First-principles data

Crystal  observed  Theory  Volume per atom [Å^3/atom]
rutile tungsten dioxide  WO2 (P21/c): volume 11.09 Å³/atom (diffraction)  DFT-LDA  10.8